DFT results

Sc2Rh4TlAl (space group P4/mmm) by HSEsol -> frequency of the lowest Γ-point optical mode (negative values denote imaginary frequencies) 115.0 cm^-1
hexagonal Fe$_6$BSi$_2$ (space group P$\bar{6}$2m, No. 189) by GGA-PBEsol -> frequency of the lowest Γ-point optical mode (negative values denote imaginary frequencies) 114.2 cm^-1
orthorhombic mercuric bromide (space group Cmc2$_1$, No. 36) by r2SCAN+D3(BJ) -> frequency of the lowest Γ-point optical mode (negative values denote imaginary frequencies) 15.49 cm^-1
wurtzite silicon carbide, wurtzite starting geometry by r²SCAN -> frequency of the lowest Γ-point optical mode (negative values denote imaginary frequencies) 270.7 cm^-1, mean clamped-ion dielectric constant 6.587, n$_∞$ (orientational average) 2.566, linear birefringence (e-ray index minus o-ray index) 0.066 [experimental value: electronic permittivity = 6.84 (along c, long-wavelength limit of Cauchy fit to measured indices), refractive index = 2.6686 (2H, at 500 nm); SiC (hexagonal (synthetic moissanite), P63mc): size of the birefringence = 0.043 (single crystal, at 589 nm)]